## MgHgSe2 (Pmn21)
r2SCAN + spin-orbit coupling results
r2SCAN gap with the coupling: 0.84 eV

## O8 Sr3 Ta2 (R-3m)
r2SCAN + spin-orbit coupling results
r2SCAN gap with the coupling: 4.88 eV

## Cl3 Cs2 I1 Sn1 (I4mm)
r2SCAN + spin-orbit coupling results
r2SCAN gap with the coupling: 1.50 eV

## MgHg2Cl6 (P-1)
r2SCAN + spin-orbit coupling results
r2SCAN gap with the coupling: 2.97 eV

## Cu1 H5 K2 Mg1 (Cmc2_1)
r2SCAN + spin-orbit coupling results
r2SCAN gap with the coupling: 2.43 eV

## Bi1 K1 Li6 O6 (R-3m)
r2SCAN + spin-orbit coupling results
r2SCAN gap with the coupling: 2.36 eV

## Bi3 Rb1 S5 (Pnma)
r2SCAN + spin-orbit coupling results
r2SCAN gap with the coupling: 1.31 eV

## SrScBS4 (P21/m)
r2SCAN + spin-orbit coupling results
r2SCAN gap with the coupling: 1.60 eV

## Al1 Ca1 F6 In1 (P312)
r2SCAN + spin-orbit coupling results
r2SCAN gap with the coupling: 4.36 eV

## P15 Rb1 (P-1)
r2SCAN + spin-orbit coupling results
r2SCAN gap with the coupling: 1.50 eV

## Br6 Ca1 Ga2 (R3)
r2SCAN + spin-orbit coupling results
r2SCAN gap with the coupling: 3.49 eV

## F6 Hf1 In2 (P-3m1)
r2SCAN + spin-orbit coupling results
r2SCAN gap with the coupling: 1.28 eV

## Cs1 F6 Na1 Th1 (P-3)
r2SCAN + spin-orbit coupling results
r2SCAN gap with the coupling: 7.27 eV

## LiY2AgSe4 (P2/m)
r2SCAN + spin-orbit coupling results
r2SCAN gap with the coupling: 1.80 eV

## C14H24F4N4Ti (P-1)
r2SCAN + spin-orbit coupling results
r2SCAN gap with the coupling: 2.56 eV

## AuTeI (P21/c)
r2SCAN + spin-orbit coupling results
r2SCAN gap with the coupling: 0.88 eV
expt.: optical gap 0.9 eV (approximate value, spectral reflectance)

## Hf4 N6 Sr1 (Cmcm)
r2SCAN + spin-orbit coupling results
r2SCAN gap with the coupling: 0.88 eV

## Ga1 Rb2 Sb2 (Pnma)
r2SCAN + spin-orbit coupling results
r2SCAN gap with the coupling: 1.15 eV

## Cs5Cu3I2Cl6 (Cmcm)
r2SCAN + spin-orbit coupling results
r2SCAN gap with the coupling: 2.69 eV
expt.: optical gap 3.74 eV (orthorhombic, 1D chain structure, single crystal, optical measurement)

## Ca3Ga2N4 (C2/c)
r2SCAN + spin-orbit coupling results
r2SCAN gap with the coupling: 2.56 eV

## BaCa2MgSi2O8 (P-3m1)
r2SCAN + spin-orbit coupling results
r2SCAN gap with the coupling: 5.69 eV

## C8H14N4O4S2Zn (C2/c)
r2SCAN + spin-orbit coupling results
r2SCAN gap with the coupling: 2.82 eV

## Ag1 B1 Se2 (C2/c)
r2SCAN + spin-orbit coupling results
r2SCAN gap with the coupling: 1.22 eV

## BaPtF6 (R-3)
r2SCAN + spin-orbit coupling results
r2SCAN gap with the coupling: 2.96 eV